rev-vdW-DF2 predicts that La3In2 (Immm) has a volume of 33 Å³ per atom. LDA predicts that Al2PAs (P-4m2) (at 2 GPa) has a volume of 21 Å³ per atom. PET-OMat-S (machine-learned potential) predicts that Ca2RhNi2 (Immm) has a volume of 19 Å³ per atom. optB88-vdW predicts that TiMoS3Se (P3m1) has a volume of 19 Å³ per atom. r²SCAN+rVV10 gives Pb3S2Se (C2/c) a volume of 27 Å³ per atom. HSE06 gives Cs2AuH5 (I4mm) a volume of 24 Å³ per atom. r²SCAN0 gives CdHgSTe (Pmm2) a volume of 30 Å³ per atom. HSE06 gives MoSi2-type Ti2Pd (I4/mmm) (-1.5% biaxial strain in the (100) plane) a volume of 16 Å³ per atom. When unstrained Ti2Pd (I4/mmm) is measured, the volume is 16.00 Å³/atom (diffraction). PBEsol gives ZrNbAs2 (P-6m2) a volume of 19 Å³ per atom. HSE06 gives TaTi2W3 (P4/mmm) a volume of 16 Å³ per atom. optPBE-vdW predicts that MgZnSe2 (R3m) (-1.5% biaxial strain in the (0001) plane) has a volume of 25 Å³ per atom. PBEsol predicts that orthorhombic gadolinium scandate (uniaxial [100] strain of +3%) has a volume of 12 Å³ per atom. Experiment gives unstrained GdScO3 (Pnma) a volume of 12.47 Å³/atom (diffraction). AM05 predicts that Nb3Ru (Fm-3m) (at 5 GPa) has a volume of 16 Å³ per atom. MACE-MPA-0 (machine-learned potential) predicts that AgCu2Al (I4/mmm) has a volume of 14 Å³ per atom. r2SCAN gives Ti4NiCu (P4/mmm) a volume of 15 Å³ per atom. HSE06 gives V6CN2 (P-31m) a volume of 10 Å³ per atom. PET-OMat-S (machine-learned potential) predicts that chalcopyrite beryllium silicon nitride (-1.5% biaxial strain parallel to (100)) has a volume of 8 Å³ per atom. As measured, unstrained BeSiN2 (Pna21) has a volume of 8.36 Å³/atom (diffraction). HSEsol+SOC predicts that Cs2Li4PSb (Pmm2) has a volume of 27 Å³ per atom. optPBE-vdW predicts that PbB2SnO6 (R-3) (uniaxial [0001] strain of +3%) has a volume of 13 Å³ per atom. optB88-vdW gives Li2TiO3 (Imm2) a volume of 9 Å³ per atom. Experiment gives Li2TiO3 (C2/c) a volume of 8.86 Å³/atom (diffraction). TM predicts that Au3NbTe4 (P-43m) (-2% biaxial strain parallel to (110)) has a volume of 29 Å³ per atom. CAM-B3LYP+SOC predicts that In2Ga2AlN5 (R3m) has a volume of 13 Å³ per atom. PBE0 predicts that BaCu2GeSe4 (I222) (-0.75% biaxial strain parallel to (001)) has a volume of 26 Å³ per atom. OFR2 gives CaNiF6 (R-3) a volume of 12 Å³ per atom.